Simulation summary

formula, system, method, calculated widest gap near the Fermi level [eV], calculated gap between filled and empty levels [eV], experimental value
4H-tin(IV) sulfide, "Be substitutional on Sn, 1 out of 8", GW (G0W0@r2SCAN), 2.273, 2.273, "undoped SnS2 (4-layer polytype, P63mc): band gap 2.22 eV (optical absorption)"